At the MACE-MPA-0 (machine-learned potential) level, hexagonal YScO₃ (yttrium scandate) (P6₃/mmc, hexagonal) shows a mean atomic volume of 13.9 Å^3/atom. At the SevenNet-l3i5 (machine-learned potential) level, tetragonal Fe₃Co₂ (P4/mmm, tetragonal) shows a ΔHf of -0.08 eV/atom. Experiment gives unstrained BeO (wurtzite, P63mc) a band gap of 10.5 eV (approximate value). According to LDA, wurtzite BeO (P63mc) (-0.5% biaxial strain in the (0001) plane) has a calculated VBM–CBM gap of 8.14 eV. At the r2SCAN+rVV10 level, tetragonal YGa₃Te₄ (I422, tetragonal) shows a density of electronic states g(E) within roughly 0.2 eV on either side of the Fermi level of 0.331 states/eV per atom. At the r2SCAN level, tetragonal LuNi₂B₂C (lutetium nickel borocarbide) (I4/mmm, tetragonal) shows a mean atomic volume of 10.4 Å^3/atom. According to PBE, Zr3Ta3Ga4 (Amm2) (-1.6% biaxial strain in the (001) plane) has a mean atomic volume of 17.9 Å^3/atom. At the PBE level, BaSnZr2O6 (P4/mmm) shows a density ρ of 5.966 g cm⁻³, a mean nearest-neighbour distance of 2.269 Å, a lattice parameter along the a axis of 4.207 Å, a c lattice constant of 8.406 Å and a mean bond length between the Ba site and its 12 nearest neighbours of 2.984 Å. According to HSE06@PBE, monoclinic SnGe₂O₆ (C2, monoclinic) has a calculated VBM–CBM gap of 4.39 eV. According to PBEsol, orthorhombic Cu₂Ag₃Sn (Amm2, orthorhombic) (under an applied pressure of 1.5 GPa) has a density of electronic states g(E) within roughly 0.2 eV on either side of the Fermi level of 0.277 states/eV per atom. According to PBE, a sheet of SnZnS₂ (remark: doubtful) has a valence band maximum below the vacuum level of 6.04 eV. At the GW (G₀W₀@PBEsol) level, monoclinic GaAl₂InO₆ (Cm, monoclinic) shows a calculated VBM–CBM gap of 4.01 eV. According to revTPSS, Co6TaGeSi (P-6) (no spin) has a calculated VBM–CBM gap of 0.00 eV. Measurements on SiO2 (P42/mnm) find a highest zone-centre phonon of 966.2 cm⁻¹ (Raman). At the PBE level, monoclinic SiO₂ (silica) (C2/c, monoclinic) (remark: without LO-TO splitting) shows a highest Γ-point phonon frequency of 1220 cm^-1. According to PBE, a sheet of TiS₂ (titanium disulfide) has an EA of 5.72 eV. At the PBE level, rhombohedral Sc₂MnBiO₆ (R3, rhombohedral) shows a mean atomic volume of 12.6 Å^3/atom. At the LDA+U level, cubic Ce₂ZnZrO₆ (Fm3̄m, cubic) shows a mean atomic volume of 12.6 Å^3/atom. At the PBE level, tetragonal Li₃Cr₂Zn₃ (P4mm, tetragonal) (biaxial ε∥ = +1.5%, (001) plane) shows a density of electronic states g(E) within roughly 0.2 eV on either side of the Fermi level of 0.501 states/eV per atom, a spin polarisation near the Fermi level of -12.54 %, a maximum spin magnetic moment on a single atom of 3.675 μ_B, an E_strained − E_unstrained of 0.659 meV atom⁻¹ and a mean biaxial stress (tension positive) of 0.410 GPa. According to PBE, Cu2Cd (P63/mmc) has a calculated VBM–CBM gap of 0.00 eV. At the PBE level, NaCl-type rubidium hydride (biaxial ε∥ = +0.75%, (001) plane) (remark: doubtful: the differences between the cells may be largely numerical noise or rounding) shows a CBM effective mass of 0.49 m_e. At the PET-OMat-S (machine-learned potential) level, tetragonal HfZr₃O₈ (P4̄m2, tetragonal) (biaxial ε∥ = +1.5%, (100) plane) shows an E_strained − E_unstrained of 3.943 meV atom⁻¹ and a mean biaxial stress (tension positive) of 3.505 GPa. According to PET-OMAD-S (machine-learned potential), orthorhombic LiSi₂C₄ (Amm2, orthorhombic) has a lowest optical-branch frequency at the BZ center (negative for an imaginary mode) of -44.91 cm^-1. At the LDA level, orthorhombic Cu₆STe₅ (Pmm2, orthorhombic) (biaxial ε∥ = +1%, (001) plane) shows a density of electronic states g(E) within roughly 0.4 eV on either side of the Fermi level of 0.499 states/eV per atom. At the r2SCAN level, tetragonal LiLaTi₂O₆ (I4̄2m, tetragonal) (under an applied pressure of 1.5 GPa) (remark: doubtful) shows a CBM effective mass of 0.77 m_e. At the PBE level, orthorhombic SrCaSi (Pnma, orthorhombic) shows a CBM effective mass of 0.21 m_e. Measurements on CsW2O6 (Fd-3m) find a = 10.321 Å (single crystal, 250 K, synchrotron single-crystal X-ray diffraction). At the PBE level, cubic CsW₂O₆ (Fd3̄m, cubic) shows a lattice parameter along the a axis of 10.45 Å, a density ρ of 6.955 g cm⁻³, a mean nearest-neighbour distance of 2.098 Å, a shortest Cs nearest-neighbour distance of 3.296 Å and a distance from Cs to its farthest first-shell neighbor of 3.296 Å. Measurements on FePt (P4/mmm) find a volume of 13.80 Å³/atom (diffraction). According to AM05, FePt (Pm-3m) (remark: not the ground state) has a mean atomic volume of 13.7 Å^3/atom. At the PBEsol level, monoclinic GeSi₂N₄ (Pm, monoclinic) (biaxial ε∥ = -2.4%, (100) plane) shows a calculated direct band gap of 4.250 eV. At the GFN1-xTB (tight binding) level, cubic MgTi₂O₄ (biaxial ε∥ = -2.4%, (001) plane) shows a density of electronic states g(E) within roughly 0.4 eV on either side of the Fermi level of 0.934 states/eV per atom, an E_strained − E_unstrained of 2.765 meV atom⁻¹ and a mean biaxial stress (tension positive) of -2.389 GPa. At the PBE level, trigonal PbGe₂Se₃ (P3̄m1, trigonal) (biaxial ε∥ = +1.6%, (0001) plane) shows an out-of-plane strain ε⊥ for the (0001) orientation of -1.348 %. At the HSE06 level, molysite (FeCl3) (R-3) shows a calculated VBM–CBM gap of 3.05 eV. According to PET-OMAD-S+D3(BJ) (machine-learned potential), sinoite (disilicon dinitride oxide) (-3.6% equibiaxial strain in (010), other strain components zero) has an E_strained − E_unstrained of 27.98 meV atom⁻¹ and a mean biaxial stress (tension positive) of -10.79 GPa. At the PET-OMAD-S (machine-learned potential) level, orthorhombic Nb₃TaO₈ (C222, orthorhombic) (under an applied pressure of 4 GPa) shows a mean atomic volume of 11.5 Å^3/atom.